Simulation summary

alpha-Mg₃Sb₂, at a pressure of 3 GPa by HSE06@PBE -> theoretical smallest valence-to-conduction band gap at the same k-point 1.786 eV
AlSb, -1.5% axial strain in the [110] direction by GW (G0W0 from PBE) -> theoretical smallest valence-to-conduction band gap at the same k-point 2.294 eV [lab value: unstrained AlSb (zincblende, F-43m): smallest direct gap = 2.3 eV (295 K, critical point E0, electroreflectance)]
B₂AsBi in P4̄m2, no. 115 by GW (G0W0 from PBE) -> theoretical smallest valence-to-conduction band gap at the same k-point 1.195 eV
AlN by PBEsol -> theoretical smallest valence-to-conduction band gap at the same k-point 4.063 eV [lab value: band gap = 6.2 eV (wurtzite, 300 K, direct)]
GaAl₂N₃ in I4̄m2, no. 119 by HSE06@PBE -> theoretical smallest valence-to-conduction band gap at the same k-point 4.547 eV [lab value: GaAl2N3 (alloy, P63mc): band gap = 4.87 eV (film, optical transmittance and reflectance)]
CaCl₂ in Fm3̄m, no. 225 by GW (G0W0 from PBE) -> theoretical smallest valence-to-conduction band gap at the same k-point 7.672 eV [lab value: CaCl2 (Pnnm): band gap = 10.5 eV (single crystal, XPS and quantum yield)]
SnSi3 in R3m by r2SCAN -> theoretical smallest valence-to-conduction band gap at the same k-point 0.646 eV
β-cristobalite SiO₂ in I4̄2d, no. 122, biaxial ε∥ = -4.5%, (110) plane by PBEsol -> theoretical smallest valence-to-conduction band gap at the same k-point 6.124 eV [lab value: unstrained SiO2 (P42/mnm): optical gap = 8.75 eV (single crystal, 290 K, optical absorption threshold)]
A-type La₂O₃, +0.5% axial strain in the [112̄0] direction by HSE06@PBE -> theoretical smallest valence-to-conduction band gap at the same k-point 5.819 eV [lab value: La2O3 (C-form, Ia-3): optical gap = 5.6 eV (film, onset of strong absorption, UV absorption edge)]
KBiS2 in R-3m, on the lattice of TlBiS2 by revPBE -> theoretical smallest valence-to-conduction band gap at the same k-point 1.834 eV [lab value: unstrained KBiS2 (alloy, Fm-3m): band gap = 1.23 eV (diffuse reflectance)]
BaCl₂ in Fm3̄m, no. 225, in the unit cell of SrCl₂ by r2SCAN -> theoretical smallest valence-to-conduction band gap at the same k-point 6.180 eV
PbSb₂O₆ in P3̄1m, no. 162, at a pressure of 12 GPa by GLLB-SC -> theoretical smallest valence-to-conduction band gap at the same k-point 3.430 eV
wurtzite BN, biaxial ε∥ = +2%, (101̄0) plane by HSE06@PBE -> theoretical smallest valence-to-conduction band gap at the same k-point 9.668 eV [lab value: BN (hexagonal (h-BN), P63/mmc): smallest direct gap = 6.45 eV (film, doped, 300 K, photocurrent excitation spectroscopy)]
MgTe in Fm-3m by GW (G0W0 from PBE) -> theoretical smallest valence-to-conduction band gap at the same k-point 3.183 eV [lab value: MgTe (zincblende, F-43m): band gap = 3.4 eV (direct, low temperature)]
ordered Sc₀.₅In₀.₅N in P4̄m2, no. 115, +1.2% axial strain in the [001] direction by r2SCANh -> theoretical smallest valence-to-conduction band gap at the same k-point 2.970 eV
3R-AgInO₂ by HSE06@PBE -> theoretical smallest valence-to-conduction band gap at the same k-point 2.555 eV [lab value: smallest direct gap = 3.0 eV (3-layer polytype, powder, diffuse reflectance)]
rutile SnO₂ in P4₂/mnm, no. 136 by HSE06 -> theoretical smallest valence-to-conduction band gap at the same k-point 2.627 eV [lab value: band gap = 3.6 eV (bulk)]
YScGaN₃ in P3m1, no. 156, biaxial ε∥ = -1.5%, (0001) plane by PBE -> theoretical smallest valence-to-conduction band gap at the same k-point 1.706 eV
cubic BAs in F-43m, +1.6% biaxial strain in the (111) plane, other dimensions held by PBE0 -> theoretical smallest valence-to-conduction band gap at the same k-point 4.658 eV [lab value: unstrained BAs (F-43m): smallest direct gap = 4.12 eV (298 K, ellipsometry)]
NaN3 in R-3m by HSE06@PBE -> theoretical smallest valence-to-conduction band gap at the same k-point 5.768 eV
ordered Sc₀.₅Al₀.₅N in R3̄m, no. 166, biaxial ε∥ = +1.6%, (0001) plane by HSE06 -> theoretical smallest valence-to-conduction band gap at the same k-point 3.912 eV
rock salt CsCl in Fm3̄m, no. 225 by GW (G0W0 from PBE) -> theoretical smallest valence-to-conduction band gap at the same k-point 7.599 eV [lab value: CsCl (Pm-3m): band gap = 8.2 eV]
Nowotny–Juza LiZnAs, at a pressure of 12 GPa by HSE06@PBE -> theoretical smallest valence-to-conduction band gap at the same k-point 2.422 eV [lab value: LiZnAs (F-43m) at ambient pressure: band gap = 1.51 eV]
sellaite (MgF₂), under uniaxial strain of +2% in the [001] direction, other dimensions fixed by HSE06 -> theoretical smallest valence-to-conduction band gap at the same k-point 9.161 eV [lab value: unstrained MgF2 (P42/mnm): band gap = 12.4 eV (reflectance)]
KSnSb in P6₃mc, no. 186 by PBEsol+SOC -> theoretical smallest valence-to-conduction band gap at the same k-point 0.214 eV
cubic SrCl₂ by GW (G0W0 from LDA) (remark: doubtful: the step to a band edge, which was taken from another method's bands, may not hold here) -> theoretical smallest valence-to-conduction band gap at the same k-point 8.087 eV [lab value: band gap = 7.5 eV (Cl K and L2)]
zinc blende AlP, under +2.25% shear between [001] and [110] by GW (G0W0 from PBE) -> theoretical smallest valence-to-conduction band gap at the same k-point 4.034 eV [lab value: unstrained AlP (F-43m): smallest direct gap = 3.56 eV (300 K)]
ordered Ga₀.₅Al₀.₅N in R3m, no. 160, at a pressure of 4.5 GPa by GW (G0W0 from PBEsol) -> theoretical smallest valence-to-conduction band gap at the same k-point 4.300 eV
AlAs, +1.5% axial strain in the [110] direction by HSE06@PBE -> theoretical smallest valence-to-conduction band gap at the same k-point 2.661 eV [lab value: unstrained AlAs (zincblende, F-43m): smallest direct gap = 3.03 eV (300 K, excitonic gap, photoluminescence)]
Rb3Sb in Fm-3m, on the lattice of K3Sb by HSE06@PBE -> theoretical smallest valence-to-conduction band gap at the same k-point 1.964 eV [lab value: unstrained Rb3Sb (β, Fm-3m): band gap = 1.0 eV]
CaAl2Si2-type BaMg₂As₂ in P3̄m1, no. 164 by GW (G0W0 from PBE) -> theoretical smallest valence-to-conduction band gap at the same k-point 2.256 eV
AlBAs₂ in P4̄m2, no. 115, under uniaxial strain of +1% in the [100] direction, other dimensions fixed by HSE06@PBE -> theoretical smallest valence-to-conduction band gap at the same k-point 1.282 eV